PBE0-1/3 run on As4CdGa2Pb (I-42m) finished: average volume per atom = 25.7 Å3/atom
r²SCAN run on Al4As2PSb (I-4) finished: average volume per atom = 23.8 Å3/atom
vdW-DF3-opt2 run on Mo2Ti3 (R-3m) finished: average volume per atom = 15.9 Å3/atom
LDA run on phosphorus trifluoride (Ama2) finished: average volume per atom = 15.4 Å3/atom
HSE06 run on LuO4W (P2/c), 15 GPa finished: average volume per atom = 11.0 Å3/atom
r2SCAN+D4 run on CdN2Si (I-42d), 4 GPa finished: average volume per atom = 11.5 Å3/atom
r²SCAN run on niobium monoxide (Pm-3m), (110) in-plane biaxial strain of +2% finished: average volume per atom = 12.8 Å3/atom [experimental value: unstrained NbO (Pm-3m): volume = 12.44 Å³/atom (diffraction)]
vdW-DF-cx run on FeMn2Sn (P4/mmm) finished: average volume per atom = 13.4 Å3/atom
PBEsol run on copper(III) fluoride (R-3c), (10-10) in-plane biaxial strain of +1.2% finished: average volume per atom = 12.2 Å3/atom
GFN1-xTB (tight binding) run on ordered Si0.5Sn0.5 (Fmmm) (remark: doubtful: it relaxed to a cell whose proportions differ from the given one's by over 8%) finished: average volume per atom = 27.8 Å3/atom
PET-MAD-S 1.6 (machine-learned potential) run on BrHILi (Pm) finished: average volume per atom = 28.9 Å3/atom
WC run on antifluorite magnesium germanide (Fm-3m) finished: average volume per atom = 21.9 Å3/atom
PBEsol run on Cd2Pb2SSe2Te (Amm2) finished: average volume per atom = 33.3 Å3/atom
r2SCAN+D3(BJ)-ATM run on RbKSSe (P3m1) finished: average volume per atom = 34.0 Å3/atom
SG4 run on C3N3NbTi5 (P3m1) finished: average volume per atom = 9.8 Å3/atom
PBEsol run on FO3SeY (P21/m), [100] axis strained uniaxially by -1.5% finished: average volume per atom = 16.4 Å3/atom